DFT results

1. Y3ReB7 (space group Cmcm), -1.6% biaxial strain in the (001) plane: PET-OMat-S (machine-learned potential) strain energy 7.174 meV/atom, average in-plane stress (tensile positive) -6.162 GPa
2. Ti2NbTa2C5 (space group R3m), -0.5% biaxial strain in the (0001) plane: PET-MAD-S 1.6 (machine-learned potential) V/N 11 Å³ per atom
3. trigonal Te (space group P3121), -2.25% uniaxial strain along [11-20]: r²SCAN V/N 36 Å³ per atom; vs experimental value: unstrained Te (P3121): volume 33.99 Å³/atom (diffraction)
4. HgPbTe$_{2}$ (space group P$\bar{4}$m2): MACE-MPA-0 (machine-learned potential) V/N 43 Å³ per atom